Within PBE, Ge2ZrHfO6 [P4/mmm] is found to have a Voigt–Reuss–Hill shear modulus of 70.94 GPa, a VRH Young's modulus of 186.0 GPa, a C11 of 253.4 GPa, a C12 of 155.7 GPa and a C13 of 82.68 GPa. HgCd4S5 [Imm2] (+2% biaxial strain in the (001) plane) was studied in PBEsol, where its lattice parameter a equals 4.212 Å, its cell parameter along the b axis equals 21.04 Å, its lattice parameter c equals 5.652 Å, its density ρ equals 5.375 g/cm3, its mean nearest-neighbor separation equals 2.532 Å and its minimum first-shell distance around S equals 2.529 Å. Experimentally, unstrained HgCd4S5 (phase not stated) has a density of 5.492 g/cm³ (orthorhombic, X-ray density from lattice parameters). Within GW (G0W0@PBE), YAlO3 [P3m1] (at 6 GPa) is found to have a calculated energy gap of 4.79 eV. Within PBEsol, HgZnTe2 [P3m1] is found to have a density ρ of 6.938 g/cm3, a mean nearest-neighbor separation of 2.685 Å, a lattice parameter a of 4.434 Å, a lattice parameter c of 7.326 Å and a ⟨d_NN⟩ (Te site, 4-fold coordination) of 2.729 Å. rutile vanadium dioxide was studied in PBEsol, where its electronic DOS in a window of about ±0.2 eV centered on the Fermi energy equals 0.507 states/eV per atom, its spin polarization near E_F equals 82.88 % and its maximum local spin moment equals 1.016 Bohr magnetons. SnHfO4 [Pmmn] (at 8 GPa) was studied in PBEsol, where its cell volume per atom equals 10.7 Å3/atom. Within LDA+U, Bi2MnSe4 [C2/m] is found to have a calculated energy gap of 0.53 eV. AlMo6Ge [Pm-3] was studied in PET-MAD-S 1.6 (machine-learned potential), where its longitudinal wave velocity of the polycrystalline aggregate equals 6.188 km s⁻¹, its speed of sound (shear waves, polycrystal) equals 3.670 km s⁻¹ and its Debye temperature from elastic constants equals 489.3 K. Within r2SCAN, Mo2ReNbSe8 [Imm2] (remark: doubtful: it includes the strain energy of another functional's geometry) is found to have a formation energy per atom of -0.73 eV atom⁻¹. Within AM05, ZnSrH4 [P4/mmm] is found to have a calculated energy gap of 0.00 eV. MgCdZn2O4 [P3m1] (at 16 GPa) was studied in LDA, where its volumetric strain equals -9.062 %. FeMgO2 [R-3m] (+1.6% biaxial strain in the (0001) plane) was studied in r2SCAN, where its total magnetic moment per atom equals 1.00 Bohr magnetons per atom. Within PBE0@PBE, NbTaLi2O6 [R-3] is found to have a calculated energy gap of 5.50 eV. YGa2N3 [P3m1] was studied in r2SCAN, where its hole conductivity effective mass (directional harmonic mean) equals 2.447 mₑ. Sn2S3Se [P-3m1] was studied in PBE+D3(BJ) (remark: doubtful: it relaxed to a cell whose proportions differ from the given one's by over 8%), where its electronic DOS in a window of about ±0.4 eV centered on the Fermi energy equals 0.343 states/eV per atom. CdZn4S5 [I-4m2] was studied in SevenNet-0 (machine-learned potential), where its K_0 equals 67 GPa. Al2PtTa [I4/mmm] was studied in PBEsol, where its electronic DOS in a window of about ±0.2 eV centered on the Fermi energy equals 0.590 states/eV per atom and its average electron speed at the Fermi level equals 3.445 10⁵ m/s. Within CHGNet 0.3.0 (machine-learned potential), gamma-V2LiO5 is found to have a cell volume per atom of 12.2 Å3/atom. Experimentally, it has a volume of 11.66 Å³/atom (diffraction). Ba3ZrHf2O9 [P4/mmm] was studied in vdW-DF2 (remark: doubtful: it includes the strain energy of another functional's geometry), where its formation energy per atom equals -3.75 eV atom⁻¹. SbB2As3 [Cmc2_1] (at 16 GPa) was studied in PBE, where its electronic DOS in a window of about ±0.4 eV centered on the Fermi energy equals 0.183 states/eV per atom. Ag2KPS4 [I-42m] (+1% biaxial strain in the (100) plane) was studied in PET-MAD-S 1.6 (machine-learned potential), where its strain energy E_s equals 0.680 meV atom⁻¹ and its ⟨σ_∥⟩ (tension positive) equals 0.457 GPa. bismuth telluride [R-3m] (at 4.5 GPa) was studied in PBE+D3(BJ), where its C33 equals 92.69 GPa and its C44 equals 62.29 GPa. Experimentally, Bi2Te3 (R-3m) at ambient pressure has a C33 of 47.7 GPa (280 K, ultrasound) and a C44 of 27.38 GPa (single crystal, 300 K, sound velocity). monoclinic aluminum niobate [C2/m] (on the lattice of GaNbO4) was studied in PBEsol, where its hole conductivity effective mass (directional harmonic mean) equals 3.264 mₑ. Within PBE, CoRhFe2 [Cmcm] (+1.5% biaxial strain in the (001) plane) (remark: doubtful) is found to have a strain energy E_s of 5.514 meV atom⁻¹.